Compound & Symmetry & Theory & Volume per atom [Å^3/atom] & experiment \\
\hline
CaPtIn$_4$ & Cmcm & DFT (r2SCAN) & 23.6 & - \\
Ba$_3$In$_2$P$_4$ & C2/c & DFT (PBE) & 30.6 & - \\
Nb$_3$TeI$_7$ & P6$_3$mc & r2SCAN+rVV10 & 32.2 & - \\
AgCuCl$_2$ & R$\bar{3}$m & DFT (r2SCAN) & 24.9 & - \\
CsLiAs2O6 & P1 & DFT (r2SCAN) & 16.7 & - \\
CaCu$_2$Ga & R$\bar{3}$m & DFT (PBEsol) & 18.5 & - \\
PbCO3 & P213 & DFT (r2SCAN) & 14.2 & PbCO3 (Pnma): volume = 13.54 Å³/atom (diffraction) \\
LiMgAuSn & F$\bar{4}$3m & DFT (PBE) & 19.1 & volume = 16.89 Å³/atom (diffraction) \\
Nb$_2$SbN$_2$ & I4/mmm & r2SCAN+rVV10 & 14.4 & - \\
MnPtF$_6$ & Fm$\bar{3}$m & r2SCAN+U & 16.0 & MnPtF6 (R-3): volume = 13.30 Å³/atom (diffraction) \\
Rb$_4$BaAs$_2$ & Pnma & r2SCAN+rVV10 & 39.6 & - \\
LaCCl & C2/m & r2SCAN+rVV10 & 23.1 & - \\
Cs$_2$La$_2$CoS$_5$ & R3m & r2SCAN+rVV10 & 29.2 & - \\
lithium iron(III) oxide & P6$_2$22 & r2SCAN+U & 13.7 & - \\
Mn2AlOsO6 & P21/c & r2SCAN+U & 10.0 & - \\
U$_5$P$_2$S$_3$ & R$\bar{3}$m & DFT (r2SCAN) & 22.2 & - \\